Benchmark for Na2Mg5(PO4)4 (P-1)

Volume: calculated: DFT (r2SCAN) 11.19 Å³/atom | lab: 11.21 Å³/atom (297 K, diffraction)